| Compound | Space group | Case | Method | Remark | Result | measured |
|---|---|---|---|---|---|---|
| Sn2Cd2ZnTe5 | R3m, rhombohedral | - | r2SCAN+D3(BJ)-ATM | - | mh* (harmonic average over directions) 0.427 m_e | - |
| NiCo4 | I4/m, tetragonal | - | HSE03 | - | magnetic moment per atom 1.71 μB/atom | - |
| Zr3N2 | R-3c, rhombohedral | - | PET-OMat-S (machine-learned potential) | - | V/N 14.5 Å^3/atom | - |
| TaIrGa5 | P4/mmm, tetragonal | - | PET-OMat-S (machine-learned potential) | - | Hill-averaged shear modulus GH 35.69 GPa; VRH-averaged elastic modulus E 97.77 GPa; c11 176.2 GPa; c12 93.95 GPa; c13 96.62 GPa; c33 202.6 GPa | - |
| alpha-oxygen (O) | - | at 4.5 GPa | LDA | - | V/N 11.6 Å^3/atom | - |
| W5Al | Cmmm | - | HSE06 | doubtful: it includes the strain energy of another functional's geometry | formation energy from the elements 0.07 eV per atom | - |
| Y3Li2Ag | P4/mmm, tetragonal | - | HSE06 | - | theoretical VBM–CBM gap 0.00 eV | - |
| TiMoVCrC2 | P4mm, tetragonal | - | PBEsol | - | V/N 10.9 Å^3/atom | - |
| Li7P | Fm-3m, cubic | - | r2SCAN | - | V/N 16.5 Å^3/atom | - |
| Ag2Sn3 | P-3m1 | - | MACE-MPA-0 (machine-learned potential) | - | V/N 25.5 Å^3/atom | - |
| rock-salt ScSe | - | +1.5% biaxial strain in the (110) plane | r2SCAN-L | - | V/N 20.7 Å^3/atom | unstrained ScSe (Fm-3m): volume 20.09 Å³/atom (diffraction) |
| Ca4Po3Te | Pm-3m, cubic | - | DD-r2SCANH | - | theoretical VBM–CBM gap 2.63 eV | - |
| BaSi2 | P6/mmm, hexagonal | -3% biaxial strain in the (11-20) plane, other dimensions held | MS-B86bl | - | DOS near EF (about ±0.2 eV) 0.496 states/eV per atom; average vF 5.781 10⁵ m/s; mean in-plane stress (negative in compression) -4.545 GPa | - |
| CoAsTe | Pmn2_1, orthorhombic | - | r2SCAN+rVV10 | - | DOS near EF (about ±0.2 eV) 0.214 states/eV per atom | - |
| LaCo2Ge2 | I4/mmm, tetragonal | - | rev-vdW-DF2 | - | minimum optical phonon frequency ω_min at the Γ point (imaginary modes negative) 130.9 1/cm | - |
| YAg5Sb | P4/mmm, tetragonal | - | optB88-vdW | - | DOS near EF (about ±0.2 eV) 0.515 states/eV per atom | - |